DFT results

According to r²SCAN, trigonal TaZnAsO6 (space group P312) has a shear modulus of 55 GPa and a Young modulus of 147 GPa.

At the r2SCAN+rVV10 level, monoclinic ordered Hg0.5Cd0.5Te0.2S0.8 (space group C2) shows a shear modulus of 14 GPa and a Young modulus of 40 GPa.

According to r2SCAN+rVV10, hexagonal holmium erbium tungsten boride HoErWB6 (space group P6mm) has a volume per atom of 10.4 A^3/atom.

According to r²SCAN, orthorhombic sodium strontium manganese oxide NaSr5Mn6O18(1 1 0) (space group Cmc2_1) has a surface formation energy of 0.92 J/m2.

According to r²SCAN, the (11-26) surface of rhombohedral YRh3 intermetallic (space group R-3m) has a surface formation energy of 1.98 J/m2.

At the r²SCAN level, tetragonal rubidium barium niobium oxide RbBa4Nb13O22 (space group I4mm) shows a mean surface energy of the equilibrium morphology of 0.59 J/m2, a Wulff area ratio A_{hkl}/A_total for the dominant form of 69 %, an equilibrium crystal shape (ECS) flatness of 4.46, an elongation of the Wulff shape of 1, a Wadell sphericity of the Wulff polyhedron of 0.62 and a formation energy ΔEf for a 5 nm crystallite of -2.589 eV/atom.

At the r²SCAN level, tetragonal copper tin tungsten sulfide Cu6SnWS8(0 0 1) (space group P-4m2) shows a surface formation energy of 0.39 J/m2.

According to r²SCAN, LuMg7 (space group P-43m) has a net magnetization of 0.00 μB/atom.

According to r²SCAN, orthorhombic zinc platinum oxide Zn2PtO4(1 0 1) (space group Imma) has a VBM depth below vacuum of 4.49 eV.

According to r²SCAN, the (11-23) surface of Zr4V2W3Re3 (space group R-3m) has a surface formation energy of 3.13 J/m2.

According to HSE06+D3, tetragonal Al2GaCsAs2Te2 (space group P4_2/mmc) has a calculated minimum vertical gap between the valence and conduction bands of 1.79 eV, a calculated Eg (with SOC) of 1.63 eV, a density ρ of 4.92 g/cm^3 and a ΔE vs. competing phases of 37 meV/atom.

According to r²SCAN, orthorhombic samarium telluride Sm2Te3 (space group Pnma) (remark: 4f levels left out) has a calculated VBM–CBM gap of 0.23 eV. Experiment gives it a band gap of 0.7 eV.

According to r²SCAN, rhombohedral Ti12Co14Al33 intermetallic (space group R-3m) (remark: the magnetic order is undecided) has a largest local moment of 0.26 μ_B, a saturation magnetization of 0.05 T and a spin polarization ratio at the Fermi energy (absolute value) of 33 %.

At the GGA-PBEsol level, monoclinic erbium zinc silicide Er3Zn4Si4 (space group C2/m) shows a shear modulus of 57 GPa and a Young modulus of 140 GPa.

At the the study of adsorption in HSE06+D4 (starting from r2SCAN's structures) level, triclinic Pt8Ge5As3Se8(0 0 1) (space group P1) shows a ΔE_S* (HSE06+D4) of -0.52 eV.

At the r²SCAN level, Ba8Sr7Ca8GdTaMo7O48 (space group P1) (remark: the magnetic order is undecided) shows a net magnetization of 0.09 μB/atom.

According to r²SCAN, tetragonal barium palladium silicide BaPd2Si2(0 0 1) (space group P4/mmm) has a work function Φ of 1.74 eV.

According to r²SCAN, monoclinic TiGa4InSc3ZnO15 (space group C2) has an εs of 22.6.

At the r²SCAN level, an oxygen interstitial in tetragonal Hf9Pd4Au intermetallic (space group P4/mmm) shows a single-atom oxygen binding energy in the host of 5.26 eV, a lattice volume expansion due to a single oxygen interstitial of 9.0 Å3 and a total magnetic moment of the cell with one extra O atom relative to the pristine cell of 0.00 μ_B.

At the r²SCAN level, trigonal Co3Ir2Pt intermetallic (space group P3m1) shows a formation energy of 0.01 eV/atom.

According to r²SCAN, tetragonal barium lanthanum aluminum oxide Ba2La3Al2O9 (space group I4/mmm) has a bulk modulus of 122 GPa.

According to r²SCAN, triclinic Ba2Mo2O5HF7 (space group P-1) has a density ρ of 4.78 g/cm^3, a ΔE vs. competing phases of 9 meV/atom and a cohesive energy of the solid of 5.14 eV/atom.

According to r2SCAN+rVV10, Sr3AlO4F (space group Pnma) has a net magnetization of 0.00 μB/atom.

According to r²SCAN, monoclinic Zr8Hf4C8S5 (space group Pm) has a net magnetization of 0.00 μB/atom.